crystal, symmetry, case, experiment, theory, remark, result
tetragonal Co₂Ni, I4₁/amd, -, -, PET-OMat-S (machine-learned potential), -, bulk modulus 179 GPa
trigonal In₂Ga₄N₅As, P3, "neutral N monovacancy (next to 4 Ga), 36-atom host supercell", -, r²SCAN+rVV10, -, calculated widest gap in the density of states around EF 1.402 eV; calculated energy gap between occupied and unoccupied states 0.000 eV
tetragonal Hf₂MnIn, P4/mmm, "(110) facet, t_film = 6.6 Å", -, v2-sregTM, -, density of electronic states g(E) within roughly 0.2 eV on either side of the Fermi level 0.820 states/eV per atom
monoclinic IrRh₂Co₄, C2/m, -, -, DFT-HSE06, -, magnetization M 1.55 μB per atom
tetragonal Ag₂CuInS₄, I-4, "(100) facet, t_film = 14.0 Å", -, PET-OMAD-S (machine-learned potential), -, specific surface energy 0.40 J m-2
Na4SnSe4, P-421c, -, -, HSEsol, -, calculated Eg (direct) 2.372 eV
Sr3GeO5, P-43m, "neutral O interstitial, 36-atom cell, from the pure elements", -, DFT-PBEsol, -, defect formation enthalpy ΔHf -0.29 eV
hexagonal Sr₃BSbO₃, P6₃/mmc, "Sn-for-Sb substitution, site fraction 1/6", -, WC, -, M_tot per cell 1 μB; largest atomic spin magnetic moment 0.540 μB
orthorhombic Hf₅C₄N, Immm, "(010) facet, t_film = 6.9 Å", -, optB88-vdW, doubtful, vacuum work function 3.73 eV
stannite-type Cu₂ZnGeSe₄, -, -, "a = 5.62, c = 11.06 Å (stannite)", DFT-r2SCAN, -, lattice constant a 5.582 Å; unit-cell parameter c 11.18 Å
chalcopyrite ZnSiAs₂, I-42d, -, band gap 1.7 eV, B3PW91, -, calculated widest gap in the density of states around EF 2.190 eV; calculated energy gap between occupied and unoccupied states 2.190 eV
hexagonal Sc₂SnN, P6₃/mmc, "(11-20) facet, t_film = 8.2 Å", -, MS-B86bl, doubtful: it includes the strain energy of another functional's geometry, specific surface energy 1.46 J m-2